First-principles data

SrLaIr (Cmcm) (on the lattice of SrLaCo) was studied in GGA-PBEsol (remark: without LO-TO splitting), where its highest Γ-point phonon frequency equals 131 1/cm.

Ra2YSbO6 (Fm-3m) was studied in GGA-PBEsol, where its bulk modulus B0 equals 138 GPa.

Ca2BiSbO6 (C2/m) was studied in r2SCAN meta-GGA (remark: doubtful), where its hole effective mass (harmonic mean over directions) equals 1.283 m₀.

Ag4HF3 (Pm-3m) was studied in AM05, where its lowest optical phonon frequency at Γ (imaginary shown as negative) equals -267.7 1/cm and its extraordinary minus ordinary refractive index equals 0.000.

TlHSe (P-1) was studied in HISS, where its calculated band gap equals 1.2 eV.

KAgZn3S2O2 (Cm) was studied in SevenNet-0 (machine-learned potential), where its formation enthalpy equals -0.9 eV/atom.

Li2CaI4 (Cmmm) was studied in PET-OMAD-S+D3(BJ) (machine-learned potential), where its V/N equals 29 A^3/atom.

When CuO (C2/c) is measured, the density is 6.45 g/cm³ (298 K). zinc-blende CuO was studied in GGA-PBEsol, where its density equals 5.984 g/cm^3, its mean nearest-neighbor separation equals 1.928 angstrom, its lattice parameter a equals 4.453 angstrom and its avg. NN distance at the Cu site (4 neighbors) equals 1.928 angstrom.

Within GGA-PBEsol, Zn6TiO8 (Fm-3m) is found to have a static dielectric constant of 28.

Experiment gives unstrained GaS (P63/mmc) an electron mobility of 12 cm²/(V s) (Hall mobility) and a hole mobility of 80 cm²/(V s) (295 K). GaS (R-3m) (-1% uniaxial strain along [11-20]) was studied in PBEsol on HSE06 bands with spin–orbit coupling, where its spherically averaged electron mobility μn (300 K) equals 83.53 cm² V⁻¹ s⁻¹, its μn (∥ stress, 300 K) equals 53.80 cm² V⁻¹ s⁻¹, its average μe perpendicular to the stress direction at T = 300 K equals 98.39 cm² V⁻¹ s⁻¹, its μh (300 K, directional average) equals 65.06 cm² V⁻¹ s⁻¹, its μp (∥ stress, 300 K) equals 18.20 cm² V⁻¹ s⁻¹ and its average μh normal to the stress axis at 300 K equals 88.49 cm² V⁻¹ s⁻¹.

Sr2AgMg (Amm2) was studied in PET-OMAD-S (machine-learned potential), where its lowest optical phonon frequency at Γ (imaginary shown as negative) equals 72.10 1/cm.

Nb5Mo (Cmmm) (-2.4% uniaxial strain along [010]) was studied in TM, where its DOS within ~0.2 eV of EF equals 1.242 states/eV per atom.

In experiments on VRh3 (Pm-3m), the volume is 13.66 Å³/atom (diffraction). VRh3 (R-3m) was studied in HISS, where its V/N equals 13 A^3/atom.

Within MN15-L, MnFeZn4 (P4/mmm) is found to have a DOS within ~0.2 eV of EF of 0.310 states/eV per atom, a spin polarization ratio near the Fermi energy of -26.51 % and a max. atomic spin moment ms of 4.001 Bohr magnetons.

Within HSE06 hybrid DFT, Ga2Al5P4As3 (R3m) is found to have a calculated lowest direct band-gap energy E_dir of 2.220 eV and a hole effective mass (harmonic mean over directions) of 0.301 m₀.

TaZrVN3 (P3) was studied in SCAN+rVV10, where its calculated band gap equals 0.0 eV.

Within HSE06+D3(BJ), TaRe3S4Se4 (P3m1) (remark: doubtful) is found to have a formation enthalpy of -0.5 eV/atom.

Within HSE06 hybrid DFT, BaSrCaWO6 (F-43m) (on the lattice of BaSrCaSeO6) is found to have a calculated band gap of 4.4 eV.

TaNb3Se2 (P4mm) (+3% biaxial strain in the (001) plane, other dimensions held) was studied in rVV10, where its DOS within ~0.2 eV of EF equals 0.634 states/eV per atom, its strain-induced change in total energy equals 33.86 meV/atom and its mean in-plane stress (negative in compression) equals 8.570 GPa.

Within DFT-LDA, CaWO4 (P2/c) is found to have a relative total energy (I41/a phase taken as zero) of 0.790 meV/atom.

Within PBEsol+D3, wurtzite InN (P63mc) (-1.5% uniaxial strain along [1-100]) is found to have a strain-induced change in total energy of 1.345 meV/atom and a stress along the uniaxial loading direction (positive for tension) of -1.866 GPa.

Within HSE06 hybrid DFT, AgInI4 (I-4) (at 3 GPa) is found to have a V/N of 36 A^3/atom.

AgCuHgGeSe4 (I-4) (-0.5% biaxial strain in the (100) plane) was studied in PET-MAD-S 1.6+D3(BJ) (machine-learned potential), where its V/N equals 24 A^3/atom.

LuPd2Sn (Fm-3m) was studied in HSE06 hybrid DFT (remark: doubtful: it includes the strain energy of another functional's geometry), where its formation enthalpy equals -1.1 eV/atom.